Simulation summary

With PBE, we obtain for BaHBr (space group P4/nmm) (at the lattice parameters of BaFBr) (remark: without LO-TO splitting) a highest Γ-point phonon frequency of 821 1/cm.
With mBJ, we obtain for MnSnO3 (space group R-3) (at the lattice parameters of MnGeO3) a computed E_gap of 1.87 eV.
Calculations on B2Al4NAs5 (space group P3m1) with PBEsol yield a density of states within about 0.4 eV of the Fermi energy of 0.130 states/eV per atom.
Calculations on TaMo (space group Pm-3m) ((111) in-plane biaxial strain of +1.5%) with PBE yield an average volume per atom of 17.1 Å3/atom.
With LDA, we obtain for AuAg (space group P-6m2) a bulk modulus of 159 GPa.
Calculations on ordered ZnS0.4Te0.6 (space group R3m) (uniaxial strain ∥ [1-100]: -0.75%) with PBEsol yield an elastic strain energy of 0.306 meV atom⁻¹ and a stress along the uniaxial loading direction (positive for tension) of -0.541 GPa.
With HSE06, we obtain for MgBi2SnO6 (space group Cm) (P = 7.5 GPa) (remark: doubtful: the step to a band edge, which was taken from another method's bands, may not hold here) a computed direct band gap of 4.237 eV.
Calculations on Sb3N5 (space group Cmcm) ([001] axis strained by +2.4%, remaining dimensions unchanged) with PET-OMat-S (machine-learned potential) yield an elastic strain energy of 6.867 meV atom⁻¹ and a stress along the uniaxial loading direction (positive for tension) of 6.281 GPa.
Calculations on ScVCl8 (space group P2) (at the lattice parameters of ScNbCl8) with PBE (remark: doubtful) yield a hole eff. mass (directional harmonic avg.) of 2.303 m_0.
Calculations on GaIn3O6 (space group R-3) with HSE06@PBE yield a computed E_gap of 2.68 eV.
With LDA, we obtain for TaNb3As2Bi2 (space group Pmm2) an average volume per atom of 19.6 Å3/atom.
With r2SCAN, we obtain for In2AlAs2Sb (space group Imm2) an effective mass of electrons of 0.05 m_0.
Calculations on GeBi2Se2Te2 (space group Imm2) with r2SCAN yield an E_form of -0.16 eV per atom.
With PBE+D3(BJ), we obtain for Sn2VTe3S2Se (space group P3m1) an average volume per atom of 24.8 Å3/atom.
Calculations on Ta6Fe8Ni8Ge7 (space group Fm-3m) with PBE yield an average volume per atom of 12.9 Å3/atom.
With LDA, we obtain for HfTi2V2N5 (space group R-3m) (uniaxial strain ∥ [0001]: +1.6%) a computed E_gap of 0.00 eV.
Calculations on ScAlO3 (space group R3c) (+3.6% uniaxial strain along [11-20]) with MACE-MPA-0 (machine-learned potential) yield an elastic strain energy of 11.31 meV atom⁻¹ and a stress along the uniaxial loading direction (positive for tension) of 10.13 GPa.
With revPBE, we obtain for TaNbVN3 (space group P3m1) a density of states within about 0.4 eV of the Fermi energy of 0.141 states/eV per atom.
Calculations on SbGa3Al2N6 (space group P3m1) with PBE yield a density of states within about 0.4 eV of the Fermi energy of 0.221 states/eV per atom.
With PBE+D3(BJ), we obtain for ordered In0.5Al0.25Ga0.25P (space group P3m1) a computed E_gap of 0.93 eV. Experimentally, In0.5Al0.25Ga0.25P (alloy, F-43m) has a band gap of 2.25 eV (disordered alloy, at direct-indirect crossover composition).
Calculations on ordered Ge0.7Si0.3 (space group R3m) with Tersoff (force field) yield a Hill-averaged shear modulus G_H of 56.82 GPa and an isotropic Young's modulus in the Voigt–Reuss–Hill (VRH) scheme of 138.4 GPa.
Calculations on LiCo3O6 (space group C2/m) (under biaxial strain of +2% in the (001) plane, other dimensions fixed) with PBEsol yield a maximum local spin moment of 0.548 Bohr magnetons, an elastic strain energy of 9.459 meV atom⁻¹ and an average of the two in-plane principal stresses (tension taken as positive) of 7.934 GPa.
Calculations on BaMgC2O6 (space group R-3m) (+0.75% biaxial strain in the (10-10) plane) with PBE yield a softest optical mode frequency at q = 0 (negative if unstable) of -88.69 1/cm, an average electronic part of the relative permittivity of 2.766 and a zero-frequency electronic refractive index (directional average) of 1.663. Experiment gives unstrained BaMgC2O6 (R-3m) a refractive index of 1.694 (at 589 nm, in the basal plane, 298 K, immersion).
Calculations on rutile-type CaBr2 (space group P42/mnm) (+1% uniaxial strain along [110]) with rSCAN yield a hole eff. mass (directional harmonic avg.) of 1.617 m_0.